First-principles data

PBEsol predicts that orthorhombic MnAl6 has a lattice constant a of 7.486 Å, a lattice constant b of 6.421 Å and a lattice constant c of 8.750 Å. Measurements on MnAl6 (Cmcm) find a = 7.552, b = 6.498, c = 8.87 Å (on the paper's own axes). PBEsol predicts that YLuO3 in P6_3/mmc has a lattice constant a of 3.632 Å, a lattice constant c of 12.60 Å, a density of 7.197 g/cm³, a mean distance to the nearest neighbour of 2.171 Å and a shortest distance between two atoms of 2.097 Å. PBE gives hexagonal diamond elemental silicon a lattice constant a of 3.851 Å, a lattice constant c of 6.363 Å, a density of 2.283 g/cm³, a mean distance to the nearest neighbour of 2.363 Å and a shortest distance between two atoms other than H of 2.363 Å. Measurements on Si (P63/mmc) find a = 3.8, c = 6.28 Å (Si(IV), hexagonal hP4, 293 K, metastable phase). Measurements on Si (Fd-3m) find a density of 2.3 g/cm³ (298 K, rounded value). PBEsol gives an Y-on-Sr substitution (YSr) in SrCaSn in Pnma (12.5% Y doping) a lattice constant a of 8.114 Å, a lattice constant b of 5.107 Å, a lattice constant c of 9.567 Å, a mean distance from the doped site to its 11 nearest neighbours of 3.640 Å and a change in volume per atom of -2.242 %. PBEsol gives a Fe-on-Zn substitution (FeZn) (site 2 of 4) in MgZn2O3 in P3m1 (substituted fraction x = 1/12) a lattice constant a of 3.255 Å, a lattice constant c of 15.51 Å, a mean distance from the doped site to its 4 nearest neighbours of 1.951 Å and a change in volume per atom of 0.385 %. PBE gives HfTi4N5 in I4/m a lattice constant a of 6.825 Å and a lattice constant c of 4.329 Å. PBE+D3(BJ) predicts that GaVTe4 in P2/m has a lattice constant a of 6.340 Å, a lattice constant b of 3.351 Å and a lattice constant c of 7.270 Å. PBEsol predicts that La2SO6 in C2/c has a lattice constant a of 14.32 Å, a lattice constant b of 4.260 Å, a lattice constant c of 8.329 Å, a density of 5.547 g/cm³, a mean distance to the nearest neighbour of 1.880 Å and a β of the conventional cell of 107.0 °. In experiments on it, a = 14.349, b = 4.285, c = 8.386 Å (powder, neutron and X-ray diffraction, on the paper's own axes) and the density is 5.58 g/cm³ (X-ray density). r2SCAN predicts that Hg substituting for Mg (site 3 of 3) in Mg5Se2Te3 in C2/m (1 in 15) has a lattice constant a of 7.082 Å, a lattice constant b of 4.088 Å, a lattice constant c of 16.85 Å, a mean distance from the doped site to its 6 nearest neighbours of 2.968 Å and a change in volume per atom of 1.204 %. PBEsol gives TiMoAl4 in C2/m a lattice constant a of 7.829 Å, a lattice constant b of 7.708 Å, a lattice constant c of 6.361 Å, a density of 4.590 g/cm³, a mean distance to the nearest neighbour of 2.633 Å and a β of the conventional cell of 108.4 °. PBE predicts that CsMn2P2 in I4/mmm has a lattice constant a of 3.817 Å and a lattice constant c of 14.80 Å. When CsMn2P2 (I4/mmm) is measured, a = 4.074, c = 14.12 Å (10 K, X-ray powder diffraction). PBE gives As substituting for S (site 1 of 4) in NaLiMn2S4 in Pmm2 (25% As) (remark: not the ground state) a lattice constant a of 3.518 Å, a lattice constant b of 5.102 Å, a lattice constant c of 8.349 Å, a mean distance from the doped site to its 2 nearest neighbours of 2.503 Å and a change in volume per atom of 6.316 %. PBE predicts that In2GaAlP3As in Cm has a lattice constant a of 7.075 Å, a lattice constant b of 4.086 Å, a lattice constant c of 13.63 Å, a density of 4.228 g/cm³, a mean distance to the nearest neighbour of 2.465 Å and a mean distance from Ga to its 4 nearest neighbours of 2.447 Å. PBEsol gives rhombohedral perovskite BiAlO3 a lattice constant a of 5.363 Å and a lattice constant c of 13.25 Å. When it is measured, a = 5.375, c = 13.391 Å (powder). PBEsol predicts that Pb2GaNbO6 in P4/mmm has a lattice constant a of 3.971 Å, a lattice constant c of 7.935 Å, a density of 8.930 g/cm³, a mean distance to the nearest neighbour of 2.109 Å and a mean distance from Nb to its 6 nearest neighbours of 1.979 Å. PBE predicts that Pt on a lattice site (PtCo) in face-centered cubic cobalt metal (substituted fraction x = 1/27) has a lattice constant a of 3.541 Å, a mean distance from the doped site to its 12 nearest neighbours of 2.553 Å and a change in volume per atom of 1.988 %. r2SCAN gives SnSiGe2 in I-42d a lattice constant a of 5.842 Å and a lattice constant c of 11.54 Å. PBE predicts that IrNiSi2 in Pmc21 has a lattice constant a of 3.299 Å, a lattice constant b of 5.979 Å, a lattice constant c of 5.432 Å, a density of 9.517 g/cm³, a mean distance to the nearest neighbour of 2.345 Å and a shortest distance between two atoms of 2.320 Å. PBEsol gives Zr substituting for Ti (site 1 of 2) in Ti3TaSi8 in Cm (1 in 6) a lattice constant a of 7.074 Å, a lattice constant b of 7.165 Å, a lattice constant c of 7.027 Å, a mean distance from the doped site to its 10 nearest neighbours of 2.730 Å and a change in volume per atom of 1.977 %. PBE+D3(BJ) predicts that PbSnO2 in P4/nmm (+1.6% biaxial strain in the (001) plane) has a lattice constant a of 3.994 Å and a lattice constant c of 9.661 Å. r2SCAN gives wurtzite copper monochloride in P6_3mc a lattice constant a of 3.764 Å, a lattice constant c of 6.266 Å, a density of 4.277 g/cm³, a mean distance to the nearest neighbour of 2.301 Å and a shortest distance between two atoms of 2.301 Å. In the lab, it shows a = 3.91, c = 6.42 Å (wurtzite, high-temperature phase). In the lab, CuCl (γ, zincblende, F-43m) shows a density of 4.14 g/cm³. rev-vdW-DF2 predicts that Ag substituting for Sn in Pb3SnO4 in P4mm (1 in 4) has a lattice constant a of 3.991 Å, a lattice constant c of 9.877 Å, a mean distance from the doped site to its 4 nearest neighbours of 2.395 Å and a change in volume per atom of -0.923 %. r2SCAN+D3(BJ) predicts that Cl substituting for S (site 2 of 3) in HfSnS3Se in P3m1 (1 in 12) has a lattice constant a of 3.662 Å, a lattice constant c of 11.95 Å, a mean distance from the doped site to its 3 nearest neighbours of 2.655 Å and a change in volume per atom of -0.534 %. PBE+D3(BJ) predicts that a Pb-on-Sb substitution (PbSb) in BiSbSeTe2 in R3m (substituted fraction x = 1/7) has a lattice constant a of 4.238 Å, a lattice constant c of 29.54 Å, a mean distance from the doped site to its 6 nearest neighbours of 3.100 Å and a change in volume per atom of 0.309 %.